{"compound": "AuB", "space_group": "I4/mmm", "method": "BEEF-vdW", "near-Fermi-level density of states (DOS, window half-width ≈ 0.2 eV) [states/eV per atom]": 0.273, "⟨v_F⟩ [10⁵ m/s]": 9.822, "isotropically averaged Drude plasma energy [eV]": 6.958, "intraband plasma frequency ω_p (E ∥ ab) [eV]": 7.835, "free-carrier plasma energy in the c direction [eV]": 4.741, "orientation-averaged ρλ product [10⁻¹⁶ Ω m²]": 10.24}
{"compound": "SrAl2S4", "space_group": "I422", "system": "-0.8% biaxial strain in the (110) plane", "method": "DFT-LDA", "energy difference ΔE with respect to the unstrained lattice [meV atom⁻¹]": 1.035, "average in-plane stress (σ_xx + σ_yy)/2 (tensile > 0) [GPa]": -0.881}
{"compound": "ZnAl₂O₄ spinel", "space_group": "Fd3̄m", "system": "ε_[110] = -2.25%, uniaxial", "method": "PET-OMAD-S (machine-learned potential)", "remark": "without LO-TO splitting", "highest Γ-point phonon frequency [cm⁻¹]": 756, "expt.": "unstrained ZnAl2O4 (Fd-3m): highest zone-centre phonon = 758 cm⁻¹ (single crystal, Raman)"}
{"compound": "Al₃PAsSb", "space_group": "P3m1", "system": "(112̄0) in-plane biaxial strain of +2.4%", "method": "B3PW91", "theoretical bandgap [eV]": 1.41}
{"compound": "CsNa₂LaCl₆", "space_group": "R3", "method": "r2SCAN meta-GGA", "mass per unit volume [g/cm³]": 2.865, "nearest-neighbor distance averaged over all atoms [angstrom]": 2.839, "cell parameter a [angstrom]": 7.340, "unit-cell parameter c [angstrom]": 19.77, "mean distance d_avg of the 6 nearest atoms from the La site [angstrom]": 2.812}
{"compound": "CaMgSbH", "space_group": "P4/nmm", "method": "TPSSh", "theoretical smallest direct gap [eV]": 1.579}
{"compound": "ordered Zr₃In₀.₅Ga₀.₅", "space_group": "Pm3̄", "method": "r2SCAN meta-GGA", "mass per unit volume [g/cm³]": 7.017, "nearest-neighbor distance averaged over all atoms [angstrom]": 2.844, "cell parameter a [angstrom]": 5.574, "mean distance d_avg of the 12 nearest atoms from the Ga site [angstrom]": 3.109}
{"compound": "WAl", "space_group": "Pm3̄m", "method": "r²SCAN+D3(BJ)-ATM", "cell volume per atom [Å3/atom]": 14.9}
{"compound": "Ag₃AuS₂", "space_group": "R3̄m", "method": "DFT-LDA", "remark": "doubtful: it includes the strain energy of another functional's geometry", "ΔH_f [eV atom⁻¹]": 0.08}
{"compound": "Zn2Sn", "space_group": "Fm-3m", "method": "MS-B86bl", "near-Fermi-level density of states (DOS, window half-width ≈ 0.2 eV) [states/eV per atom]": 0.267, "⟨v_F⟩ [10⁵ m/s]": 11.48}
{"compound": "Sr2CaPd3Si6", "space_group": "C2/m", "method": "r2SCAN meta-GGA", "ΔH_f [eV atom⁻¹]": -0.62}
{"compound": "Ni₄NbWAl₆", "space_group": "C2/m", "method": "PET-OMat-S (machine-learned potential)", "remark": "without LO-TO splitting", "highest Γ-point phonon frequency [cm⁻¹]": 430}